Calculated properties

According to DFT (PBE), Cl substituting for S in 2H-WSSe [P63mc] (1 in 8) (remark: doubtful) has a calculated widest gap near the Fermi level of 0.647 eV. As measured, WSSe (P3m1) has an optical gap of 1.84 eV (film, 1 layer, photoluminescence band centre). According to DFT (PBEsol), neutral interstitial F (F$_{i}$) in sodium gold fluoride (NaAuF$_4$) [I4/mcm] (24-atom simulation cell) has a calculated widest gap near the Fermi level of 1.914 eV and a calculated gap between filled and empty levels of 0.000 eV. According to RPBE, SrPb$_3$S$_2$Se$_2$ [R-3m] has a calculated widest gap near the Fermi level of 0.852 eV and a calculated gap between filled and empty levels of 0.852 eV. At the PBE+D3(BJ) level, a neutral Sn-on-Si antisite (SnSi) in Mg$_2$SnSiN$_4$ [I-4] (40-atom simulation cell) shows a calculated widest gap near the Fermi level of 2.078 eV and a calculated gap between filled and empty levels of 2.078 eV. At the HSE06 hybrid DFT level, sodium indium cobalt oxide (Na$_3$In$_2$CoO$_6$) [C2/m] shows a calculated widest gap near the Fermi level of 4.039 eV and a calculated gap between filled and empty levels of 4.039 eV. At the HSE06@PBE level, a neutral Se-site vacancy (VSe) in Li$_2$In$_2$SeS$_3$ [C2] (48-atom simulation cell) shows a calculated widest gap near the Fermi level of 2.970 eV and a calculated gap between filled and empty levels of 2.970 eV. At the vdW-DF-C09 level, gallium aluminum oxide (GaAlO$_3$) [R3c] shows a calculated widest gap near the Fermi level of 3.850 eV and a calculated gap between filled and empty levels of 3.850 eV. Experimentally, GaAlO3 (alloy, R-3c) has a band gap of 6.45 eV (film, XPS energy-loss onset). At the HSE06 hybrid DFT level, BiTeCl [P63mc] (under +1.6% of biaxial strain in the (0001) plane (on the ordered crystal's own axes)) shows a calculated widest gap near the Fermi level of 1.588 eV and a calculated gap between filled and empty levels of 1.588 eV. In experiments on BiTeCl (P63mc), the band gap is 0.77 eV (an absorption edge that doping may raise slightly, at 5 K, by infrared transmission, on thin flakes).